Simulation summary

At the DFT (PBEsol) level, neodymium oxyselenide (P-3m1, No. 164) (biaxially strained by +1% in the (0001) plane) shows a N(E) within ~0.2 eV of EF of 4.997 states/eV per atom, a spin polarisation near the Fermi level of 100 % and a max. atomic spin moment ms of 3.019 μ_B.
At the DFT (r2SCAN) level, a sheet of HfSn2S5Se (+0.75% biaxial strain in its plane) (remark: doubtful) shows an ionisation energy of 6.73 eV.
At the DFT (PBEsol) level, Pb3ZrSn2O9 (Pmm2, No. 25) shows a cell volume per atom of 13.9 Å³ per atom.
According to SCAN, CuAl2Se4 (Fd-3m, No. 227) (remark: doubtful: it includes the strain energy of another functional's geometry) has a ΔHf of -0.71 eV atom⁻¹.
At the DFT (PBEsol) level, Ta2WCN2 (Amm2, No. 38) shows a unit cell dimension a of 2.855 Å, a lattice parameter b of 8.783 Å, a unit cell dimension c of 5.059 Å, a D_calc of 15.33 g/cm^3, a mean nearest-neighbor separation of 2.199 Å and a shortest N nearest-neighbour distance of 2.204 Å.
According to HSE06@PBE, Sr2LaRuO6 (R-3, No. 148) (remark: not the ground state) has a calculated bandgap energy of 2.26 eV.
According to DFT (PBEsol), TiVC2 (R-3m, No. 166) has a D_calc of 5.499 g/cm^3, a mean nearest-neighbor separation of 2.088 Å, a unit cell dimension a of 2.968 Å, a unit cell dimension c of 14.59 Å and a ⟨dNN⟩ (V site, 6-fold coordination) of 2.075 Å.
According to DFT-LDA, SnSiGe2 (P3m1) (+1.6% biaxial strain in the (0001) plane, other dimensions held) has a calculated bandgap energy of 0.00 eV.
Experiment gives YTaO4 (M' monoclinic, P2/c) a density of 7.55 g/cm³ (lightly doped phosphor). Experiment gives YTaO4 (P2/c) a = 5.109, c = 5.296 Å (powder, synchrotron X-ray diffraction, on the paper's own axes). At the DFT (PBE) level, M'-yttrium tantalate (+1.6% uniaxial strain parallel to [100]) shows a unit cell dimension a of 5.230 Å, a lattice parameter b of 5.504 Å, a unit cell dimension c of 5.317 Å, a D_calc of 7.295 g/cm^3, a mean nearest-neighbor separation of 1.996 Å and a shortest O nearest-neighbour distance of 1.890 Å.
According to WC, MnFe2Si (Fm-3m, No. 225) has a N(E) within ~0.2 eV of EF of 1.007 states/eV per atom, a mean carrier speed at the Fermi energy of 1.285 10⁵ m/s, a spin polarisation near the Fermi level of 97.97 % and a max. atomic spin moment ms of 2.355 μ_B.
According to PBE+U, Sr3MgCrO6 (C2/c, No. 15) has a max. atomic spin moment ms of 2.060 μ_B.
According to DFT (PBE), InAl2N3 (P3m1) has a cell volume per atom of 12.4 Å³ per atom.
According to DFT (PBEsol), YMnSi (P4/nmm) has a cell volume per atom of 17.7 Å³ per atom.
At the DFT (PBEsol) level, rock salt barium sulfide (Fm-3m, No. 225) shows a Poisson's ratio from the Hill-averaged bulk and shear moduli of 0.260, a longitudinal wave velocity of the polycrystalline aggregate of 4.354 km/s, a transverse elastic wave velocity in the polycrystal of 2.480 km/s and a Debye temperature from elastic constants of 258.2 K.
According to DFT (r2SCAN), scandium aluminate (Cm, No. 8) (remark: doubtful) has an effective mass of electrons of 1.65 m_0.
At the DFT (PBEsol) level, AgGaOS (Pmm2) shows a cell volume per atom of 16.9 Å³ per atom.
According to PET-OMat-S (machine-learned potential), CaPbTi2O5S (Amm2, No. 38) (at 5 GPa) has a cell volume per atom of 14.4 Å³ per atom.
At the PET-MAD-S 1.6 (machine-learned potential) level, SnSi5C6 (P3m1, No. 156) shows a polycrystalline shear modulus in the Voigt-Reuss-Hill approximation of 150.7 GPa, an E_VRH of 359.8 GPa, an elastic tensor component C11 of 414.1 GPa, an elastic tensor component C12 of 105.0 GPa, an elastic tensor component C13 of 61.06 GPa and an elastic tensor component C33 of 479.1 GPa.
In experiments on unstrained CsF (NaCl structure, Fm-3m), the static permittivity is 7.77 (200 K). At the DFT (PBEsol) level, rock salt cesium fluoride (biaxially strained by +1.5% in the (001) plane) shows a total (electronic + ionic) dielectric constant of 10.5.
At the PW91 level, RbTlPtI6 (F-43m, No. 216) shows a cell volume per atom of 40.8 Å³ per atom.
According to DFT (PBE), Ni3Au3Sn2 (R-3m, No. 166) has a cell volume per atom of 16.7 Å³ per atom.
At the HSE06@PBE level, SnGe3Se4 (Pm) (+1.5% uniaxial strain along [010], other dimensions held) shows a calculated bandgap energy of 1.22 eV.
According to MACE-MPA-0 (machine-learned potential), Lu2ScAlO6 (R3, No. 146) has a K0 of 146 GPa.
According to MACE-MPA-0 (machine-learned potential), InAlCO (P63mc) has a ΔHf of -0.64 eV atom⁻¹.
Measurements on NbNi3 (I4/mmm) at ambient pressure find a volume of 12.14 Å³/atom (diffraction). At the PET-OMat-S (machine-learned potential) level, NbNi3 (I4/mmm) (at 6 GPa) shows a cell volume per atom of 12.1 Å³ per atom.
Experiment gives CsFe2Se3 (Cmcm) an ordered moment of 1.77 μB (for Fe, 3 K, neutron powder diffraction). According to DFT (PBEsol), CsFe2Se3 (Cmcm, No. 63) (remark: not the ground state) has a N(E) within ~0.4 eV of EF of 0.759 states/eV per atom, a spin polarisation near the Fermi level of 24.11 % and a max. atomic spin moment ms of 2.473 μ_B.
Measurements on GaAs (F-43m) find a Debye temperature of 344 K (0 K). According to PBE+D3, wurtzite GaAs (P63mc) has a Debye temperature from elastic constants of 323.2 K.
At the DFT (PBE) level, BiSbS3 (Cc, No. 9) shows a ΔHf of -0.22 eV atom⁻¹.
Experiment gives WC (P-6m2) a volume of 10.38 Å³/atom (300 K, diffraction). According to DFT (PBEsol), cubic tungsten carbide has a cell volume per atom of 10.3 Å³ per atom.
According to PBE+D3(BJ), 2H-WSSe (P63mc, No. 186) has a K0 of 62 GPa.
According to revPBE, Cd5Sn (R32) (+2% biaxial strain in the (0001) plane) has a N(E) within ~0.2 eV of EF of 0.459 states/eV per atom and a mean in-plane normal stress in the tension-positive convention of 1.040 GPa.
According to DFT (PBEsol), CuCdAlO3 (P3m1, No. 156) has a ΔHf of -1.49 eV atom⁻¹.